We ran DFT (LDA) on the (100) facet of Ag2Cu3 in P4/mmm, No. 123 (4.2 Å thick layer) and found that its mean density of states in a window of roughly ±0.2 eV centred on E_F is 0.318 states/eV per atom.
When Bi(Mg)^{0} (4-fold site) in BiMg4Pd in C2/c, No. 15 (24-atom simulation cell) is calculated with r2SCAN+SOC, the mean density of states in a window of roughly ±0.4 eV centred on E_F is 0.317 states/eV per atom.
When the (010) facet of Al3As4Ga2Sb in Imm2, No. 44 (4.1 Å thick layer) is calculated with DFT-PBEsol, the surface energy is 0.6 J m-2.
We ran PBE0 on FrLi2AgS2 in C2/m (remark: doubtful: it includes the strain energy of another functional's geometry) and found that its mixing energy relative to FrLi3S2 and FrAg3S2 in the P-3m1 structure is -19.53 meV per atom.
When MgO3Ti in P-1, No. 2 is calculated with rigid-ion Morse (force field), the volume is 14 Å³/atom. In the lab, MgO3Ti (R-3) shows a volume of 10.26 Å³/atom (diffraction).
We ran HISS on the (11-20) surface of LaCoPoO6 in P312 (10.4 Å film) and found that its CBM depth below vacuum is 5.3 eV.
We ran DFT-HSE06 on V(Sb)^{0} (next to 5 Ga and 2 Sb) in AsGa3InSb3 in Cm, No. 8 (32-atom simulation cell) and found that its mean density of states in a window of roughly ±0.4 eV centred on E_F is 0.330 states/eV per atom.
We ran DFT-HSE06 on the (110) facet of CrB-type GeY (15.8 Å thick layer) (remark: doubtful: it includes the strain energy of another functional's geometry) and found that its surface energy is 1.6 J m-2.
When the (100) facet of Au6HfMg5 in C2/m, No. 12 (7.0 Å thick layer) is calculated with DFT-HSE06, the calculated energy band gap is 0.0 eV.
We ran DFT (LDA) on Ga(As)^{0} (next to 4 Ga) in As2Ga4In3P5 in Cm, No. 8 (42-atom simulation cell) (remark: doubtful) and found that its cell spin magnetic moment is 0.000 μ_B and its largest local magnetic moment (spin contribution) is 0.000 μ_B.
We ran DFT-r2SCAN on AlGa3Mn16Ti4 in P-43m, No. 215 (remark: doubtful: the cells may be in different spin or electronic states, so their differences needn't come from the stated change) and found that its mean density of states in a window of roughly ±0.4 eV centred on E_F is 0.997 states/eV per atom.
We ran HISS on SrZn3 in Pmmn, No. 59 and found that its mean density of states in a window of roughly ±0.2 eV centred on E_F is 0.327 states/eV per atom.